We ran LDA on orthorhombic NbTaN2 (#25) (remark: doubtful: it includes the strain energy of another functional's geometry) and found that its energy relative to the P-6m2 ordering with 25% unlike pairs is -0.708 meV per atom.
We ran PBE on cubic BaSrHfTaO6 (#216) and found that its density is 8.026 g cm⁻³, its mean distance to the closest neighbouring atom is 2.218 Å, its a is 8.257 Å and its average distance from the Ta site to its 6 nearest neighbors is 2.035 Å.
We ran PBEsol on wurtzite CdS (P63mc) and found that its calculated minimum direct band gap is 1.086 eV. As measured, CdS (P63mc) has a band gap of 2.42 eV.
We ran PBE+U on monoclinic LiCoF4 (#14) (AFM, alternating (001) planes) and found that its net magnetization is 0.00 μB per atom.
When trigonal Te (uniaxially strained by +1.6% along [11-20]) is calculated with PBEsol+D3 (remark: without LO-TO splitting), the ω_max(Γ) is 131 cm⁻¹. As measured, unstrained Te (hexagonal (trigonal) tellurium, P3121) has a highest zone-centre phonon of 141.1 cm⁻¹ (Raman).
We ran r2SCAN on trigonal Ge5Si3 (#156) (uniaxially strained by -3.6% along [0001]) and found that its atomic volume is 21.2 Å^3/atom.
When monoclinic Hg3PbTe4 (#8) is calculated with MACE-MPA-0 (machine-learned potential), the bulk elastic modulus is 15 GPa.
We ran vdW-DF-C09 on tetragonal SrPbZrOsO6 (#82) (remark: doubtful: it includes the strain energy of another functional's geometry) and found that its formation energy from the elements is -2.43 eV atom⁻¹.
When tetragonal Fe2Pt3Ni3 (#115) is calculated with PET-OMat-S (machine-learned potential), the lowest optical phonon frequency at Γ (imaginary shown as negative) is 87.10 cm⁻¹.
We ran SCAN on a nanosheet of NbSe2 and found that its DOS within ~0.2 eV of EF is 0.912 states/eV per atom.
When tetragonal Sr2ZrNbO6 (#123) is calculated with r2SCAN, the DOS within ~0.2 eV of EF is 0.221 states/eV per atom.
When orthorhombic SnS (#62) is calculated with PET-MAD-S 1.6 (machine-learned potential), the atomic volume is 25.3 Å^3/atom. In the lab, SnS (Pnma) shows a volume of 24.54 Å³/atom (diffraction).
When monoclinic LiCo2AlO4 (#12) is calculated with MACE-MPA-0 (machine-learned potential), the lowest optical phonon frequency at Γ (imaginary shown as negative) is 135.8 cm⁻¹.
When InGaP2 (P3m1) (+3% uniaxial strain along [11-20]) is calculated with PET-OMat-S (machine-learned potential), the E_strain is 5.998 meV per atom and the uniaxial stress (tension positive) is 2.680 GPa.
When monoclinic Pb3SnTi2O9 (#8) (uniaxially strained by -0.5% along [010]) is calculated with LDA (remark: doubtful: the cell may not be fully relaxed), the a is 9.814 Å, the unit-cell edge length c is 6.849 Å, the density is 8.762 g cm⁻³, the mean distance to the closest neighbouring atom is 2.013 Å, the minimum first-shell coordination distance d_min of O is 1.808 Å and the distance from oxygen to the furthest atom in its first coordination sphere is 2.100 Å.
We ran SCAN on orthorhombic InAlAsN (#25) and found that its DOS within ~0.2 eV of EF is 0.259 states/eV per atom and its average Fermi velocity is 7.550 10⁵ m/s.